Mo4Co3Ir (Pmm2) was studied in SCAN (remark: doubtful: it includes the strain energy of another functional's geometry), where its E_f equals 0.02 eV/atom.
Within BEEF-vdW, CuOF (C2/m, monoclinic) (remark: doubtful: the run may have ended in a false, metastable or unconverged electronic or spin state) is found to have a net spin moment of 0.00 μB per atom.
Within vdW-DF3-opt1, SrCaN₄ (C2, monoclinic) is found to have an E_f of -0.77 eV/atom.
Y₂ScGaN₄ (Pmmm, orthorhombic) was studied in DFT-PBEsol, where its reciprocal of the direction-averaged inverse hole effective mass equals 0.317 m_e.
Co2Rh3Pt2 (C2/m) was studied in DFT-PBEsol, where its net spin moment equals 0.71 μB per atom.
ScPO4 (P6222) (on the lattice of AlPO4) was studied in hybrid DFT (HSE06), where its mean nearest-neighbour (NN) spacing equals 1.538 Å and its ⟨d⟩ from the Sc site to its 4 NNs equals 1.829 Å.
C40 NbSi2 (P6222) was studied in r2SCAN+rVV10, where its E_f equals -0.56 eV/atom. When NbSi2 (P6222) is measured, the formation enthalpy is -161 kJ/mol (give or take 0.017, at 298 K).
Within HSE06+D3(BJ), CH₃Cl (P2₁/c, monoclinic) (under 4 GPa pressure) is found to have a lowest Γ-point phonon frequency excluding acoustic modes (imaginary reported as negative) of 63.35 cm⁻¹.
As₄Te₂S (R3̄m, rhombohedral) was studied in PET-OMat-S+D3(BJ) (machine-learned potential) (remark: doubtful: it relaxed to a cell whose proportions differ from the given one's by over 8%), where its E_f equals -0.04 eV/atom.
Within r2SCAN+rVV10, PdCrSe4 (P2/m) (spins alternating (100) planes) is found to have a net spin moment of 0.00 μB per atom.
Within optPBE-vdW, Hf₂CrN (P6₃/mmc, hexagonal) (remark: not the ground state) is found to have a net spin moment of 0.52 μB per atom.
Hf₂TaS₅Te (P3m1, trigonal) (under biaxial strain of +1.6% in the (0001) plane) was studied in HSE06+D3(BJ), where its computed band gap equals 0.00 eV.